Calculations on CoFe₃MnNi (space group P4mm) (strained +3.6% in shear between [001] and [110]) with WC (remark: doubtful) yield a magnetic moment per atom of 0.9 Bohr magnetons per atom.

Calculations on Fe₃Na₃NiO₈ (space group R3̄m) with GGA-PBEsol (remark: doubtful) yield a magnetic moment per atom of 0.2 Bohr magnetons per atom.

Calculations on HfCo2P12 (space group C2/c) with GGA-PBE yield a magnetic moment per atom of 0.0 Bohr magnetons per atom.

With GGA-PBE, we obtain for Cu3Au-type MnPd₃ a magnetic moment per atom of 1.1 Bohr magnetons per atom.

With GGA-PBEsol, we obtain for BiCaFeO₆Sr (space group F4̄3m) (in the SrCaFeNbO₆ lattice) a magnetic moment per atom of 0.2 Bohr magnetons per atom.

With GGA-PBE, we obtain for O₄VW (space group P2/m) (-0.75% [001] uniaxial strain) a magnetic moment per atom of 0.0 Bohr magnetons per atom.

With PBE+U, we obtain for cubic perovskite KNiF3 (space group Pm-3m) (-2.4% uniaxial strain along [110]) a magnetic moment per atom of 0.0 Bohr magnetons per atom.

With rVV10, we obtain for NiAs-type AsMn a magnetic moment per atom of 1.4 Bohr magnetons per atom. When AsMn (P63/mmc) is measured, the saturation moment per atom is 1.7 μB (hexagonal NiAs-type, single crystal, 0 K, magnetization).

With GGA-PBEsol, we obtain for perovskite CdO₃V (space group Pnma) a magnetic moment per atom of 0.2 Bohr magnetons per atom.

With GGA-PBEsol, we obtain for Co₃Fe (space group Pm3̄m) a magnetic moment per atom of 1.9 Bohr magnetons per atom.

Calculations on MnO₄Pd₃ (space group Pm3̄n) with PBE+U yield a magnetic moment per atom of 0.0 Bohr magnetons per atom.

With WC, we obtain for VPtTe4 (space group P2/m) a magnetic moment per atom of 0.3 Bohr magnetons per atom.